formula & space group & case & method & calculated minimum direct band gap [eV] & lab value \\
\hline
elemental silicon & - & - & DFT-PBE & 2.557 & smallest direct gap = 3.48 eV \\
WZ indium monophosphide & - & - & GW (G0W0@PBEsol) & 0.921 & InP (P63mc): band gap = 1.42 eV (nanostructure, 300 K, photoluminescence) \\
Na4SeSO8 & F222 & ε_[100] = -1.2%, uniaxial & DFT-PBEsol & 3.841 & - \\
beta-indium(II) selenide & P63/mmc & initial space group P63/mmc & PBE+D3(BJ) & 0.369 & band gap = 1.34 eV (single crystal, 17 K, optical absorption edge) \\
SiO2 & Ama2 & - & HSE06@PBE & 7.494 & SiO2 (P42/mnm): optical gap = 8.75 eV (single crystal, 290 K, optical absorption threshold) \\
MoSSe & - & sheet, +4.8% biaxial strain in its plane & DFT-r2SCAN & 1.196 & - \\
Sb3GaSe4Te2 & - & sheet & HSE06@PBE & 0.947 & - \\
ordered K0.5Na0.5I & R-3m & +3% biaxial (0001) strain at constant perpendicular cell length & r²SCAN0 & 5.702 & - \\
MgZn2O3 & P3m1 & P3m1 order with 33% unlike pairs & DFT-PBE & 1.238 & MgZn2O3 (alloy, P63mc): band gap = 3.99 eV (film, optical transmission) \\
4H-zinc monosulfide & P63mc & (0001) in-plane biaxial strain of -3% & DFT-PBE & 2.062 & unstrained ZnS (4H, P63mc): band gap = 3.85 eV \\
MoSTe & - & 2D sheet, uniaxial strain of +1% parallel to the shortest primitive vector & DFT-PBEsol & 1.457 & - \\
Mg6ZnO7 & R-3m & - & DFT-PBEsol & 3.470 & - \\
ordered Cd0.8Hg0.2Se & I-4m2 & - & DFT-HSE06 & 1.103 & - \\
14H-SiC & P3m1 & - & HSE06@PBE & 3.988 & SiC (3C, F-43m): smallest direct gap = 6.0 eV (298 K) \\
TiO2 & P3121 & +1% uniaxial strain along [11-20], other dimensions held & mBJ & 4.344 & unstrained TiO2 (anatase, I41/amd): smallest direct gap = 3.5 eV \\
Ag6GaAlF12 & R-3m & - & HSE06@PBE & 2.519 & - \\